DFT results

[r²SCAN+rVV10] rhombohedral Pb6C5Ge [R3, No. 146] (remark: doubtful: it includes the strain energy of another functional's geometry): formation energy = 1.3 eV/atom
[DFT (LDA)] rhombohedral InBSb2 [R3m, No. 160]: formation energy = 0.4 eV/atom
[rev-vdW-DF2] trigonal Mo3SSe5 [P3m1, No. 156]: formation energy = -0.5 eV/atom
[MACE-MPA-0 (machine-learned potential)] orthorhombic AlRhCo2 [Pmmm, No. 47]: formation energy = -0.2 eV/atom
[PET-OMAD-S (machine-learned potential)] orthorhombic TaMoCSn [Pmm2, No. 25]: formation energy = 0.9 eV/atom
[DFT (r2SCAN)] monoclinic ZnSiO3 [Cm, No. 8] (remark: doubtful: it includes the strain energy of another functional's geometry): formation energy = -2.2 eV/atom; vs measured: ZnSiO3 (phase not stated): formation enthalpy = -1260 kJ/mol (298 K)
[DFT-PBE] cubic Cs2LiGaCl6 [Fm-3m, No. 225]: formation energy = -1.7 eV/atom
[PET-MAD-S 1.6 (machine-learned potential)] trigonal AlBP2 [P3m1, No. 156] (remark: doubtful: it includes the strain energy of another functional's geometry): formation energy = 0.0 eV/atom
[DFT-PBEsol] tetragonal TiVHg [I4mm, No. 107]: formation energy = 0.1 eV/atom
[DFT (r2SCAN)] orthorhombic ZrNbTi2Si4 [Pmm2, No. 25] (remark: doubtful: it includes the strain energy of another functional's geometry): formation energy = -0.5 eV/atom
[DFT-PBE] rock salt ZrN: formation energy = -1.8 eV/atom; vs measured: formation enthalpy = -367.8 kJ/mol, or -1.906 eV/atom (powder, combustion calorimetry)
[DFT (LDA)] LaSi6 [Cmcm]: formation energy = -0.2 eV/atom
[AM05] rhombohedral Na6CSe [R-3m, No. 166]: formation energy = 0.2 eV/atom
[PET-OMAD-S (machine-learned potential)] chalcopyrite CuGaSe2 [I-42d, No. 122]: formation energy = -0.5 eV/atom; vs measured: formation enthalpy = -316.6 kJ/mol
[DFT (r2SCAN)] fluorite-type GeO2 (remark: doubtful: it includes the strain energy of another functional's geometry): formation energy = -1.0 eV/atom; vs measured: GeO2 (phase not stated): formation enthalpy = -554.8 kJ/mol (298 K)
[DFT-PBEsol] tetragonal WCrSe6 [P4/mmm, No. 123]: formation energy = 0.3 eV/atom
[DFT-PBEsol] orthorhombic SnSi2Ge3 [Imm2, No. 44]: formation energy = 0.0 eV/atom
[DFT (r2SCAN)] Pt6PbSi2 [P-62m] (remark: doubtful: it includes the strain energy of another functional's geometry): formation energy = -0.3 eV/atom
[rev-vdW-DF2] hexagonal W2S3Se [P-6m2, No. 187], P-6m2 order with 15% unlike pairs: formation energy = -0.9 eV/atom
[DFT-PBE] orthorhombic CuGaAsBr [I212121, No. 24]: formation energy = -0.2 eV/atom
[LAK] HfZrSn2S4Se4 [P3m1] (remark: doubtful: it includes the strain energy of another functional's geometry): formation energy = -1.1 eV/atom
[DFT-PBEsol] cubic Na3SbS4 [I-43m, No. 217]: formation energy = -0.8 eV/atom
[r²SCAN+D3(BJ)] monoclinic ScTaO4 [C2/c, No. 15]: formation energy = -3.5 eV/atom
[DFT-PBEsol] hexagonal VTaC2 [P-6, No. 174] (remark: doubtful: it includes the strain energy of another functional's geometry): formation energy = -0.1 eV/atom
[DFT (LDA)] CrMoN2 [P-3m1] (remark: doubtful: it includes the strain energy of another functional's geometry): formation energy = -0.9 eV/atom
[DFT (LDA)] SbGa2As3 [P3m1]: formation energy = 0.0 eV/atom
[AM05] PtCuAl3 [P3m1]: formation energy = -0.6 eV/atom
[PBE+U] orthorhombic ScInCrO5 [Cmc21, No. 36]: formation energy = -2.5 eV/atom
[DFT-PBEsol] tetragonal Sr3HfZr2O9 [P4/mmm, No. 123]: formation energy = -3.4 eV/atom
[DFT-PBE] Sn3P4 [P63/m]: formation energy = 0.2 eV/atom
[MACE-MPA-0 (machine-learned potential)] Zr2GeSiO8 [I-4]: formation energy = -2.9 eV/atom
[DFT-PBEsol] trigonal Ag2CuBr3 [P-3m1, No. 164]: formation energy = -0.3 eV/atom